When orthorhombic Lu3CP [Cmcm] is calculated with HSE06 hybrid DFT, the atomic volume is 19.4 Å^3/atom.
When tetragonal Ti2SiGeO8 [I-4m2] is calculated with EV93, the calculated Eg (direct) is 2.807 eV.
When orthorhombic InGe2Te3 [Immm] ((001) biaxial strain, ε = +1.5%) is calculated with HSE06 hybrid DFT, the density of states N(E) averaged over approximately EF ± 0.2 eV is 0.331 states/eV per atom.
When triclinic C16H11N3 [P-1] (under an applied pressure of 3 GPa) is calculated with r2SCAN meta-GGA, the effective mass of electrons is 4.35 mₑ.
We ran PET-MAD-S 1.6 (machine-learned potential) on trigonal Au2ScYSi2 [P3m1] and found that its E_form is -0.85 eV/atom.
When cubic Fe2CuSi [Fm-3m] is calculated with MACE-MPA-0 (machine-learned potential), the softest optical mode frequency at q = 0 (negative if unstable) is 162.6 cm⁻¹.
We ran PBEsol+DMFT on monoclinic MoVS2Se2 [C2/m] and found that its long-time d-shell moment in the paramagnet (maximum over sites) is 0.283 μ_B, its instantaneous d-shell moment (maximum over sites) is 1.867 μ_B and its quasiparticle mass enhancement factor m*/mb is 1.248.
In the lab, MoSe2 (1H monolayer, P63/mmc) shows an electron mass of 0.8 m_e (monolayer, temperature dependence of Shubnikov-de Haas oscillation amplitude). We ran r²SCAN+D3(BJ) on MoSe2 [P-6m2] (at 1 GPa) and found that its effective mass of electrons is 0.64 mₑ.
We ran DFT (PBEsol) on tetragonal Au3Cr5 [P4/mmm] (remark: doubtful) and found that its softest optical mode frequency at q = 0 (negative if unstable) is 55.96 cm⁻¹.
When BaSrNi2Zn2Ge4 [C222] is calculated with DFT-LDA, the calculated bandgap energy is 0.00 eV.
We ran MACE-MPA-0 (machine-learned potential) on orthorhombic Nb11Ta [Immm] ((010) biaxial strain, ε = -0.5%) and found that its atomic volume is 18.2 Å^3/atom.
We ran r²SCAN+rVV10 on monoclinic SnSTe [P21/m] and found that its shortest interatomic distance involving Sn is 2.604 Å.
When K2LiGaF6 [Fm-3m] (at 7.5 GPa) is calculated with r2SCAN meta-GGA (remark: doubtful), the hole effective mass (harmonic mean over directions) is 2.335 mₑ.
When Ni2Cu3In5 [P3m1] is calculated with DFT (PBEsol), the a is 3.107 Å, the c lattice constant is 20.79 Å, the density is 8.427 g/cc and the average nearest-neighbor distance is 2.625 Å.
When orthorhombic Zr4MgN5 [Immm] ((001) biaxial strain, ε = -1.5%) is calculated with HSE06 hybrid DFT, the calculated bandgap energy is 0.00 eV.
As measured, PtTe2 (P-3m1) has a formation enthalpy of -14 kcal/mol (298 K). We ran MACE-MPA-0 (machine-learned potential) on hexagonal PtTe2 [P63mc] (remark: doubtful: it includes the strain energy of another functional's geometry) and found that its E_form is -0.41 eV/atom.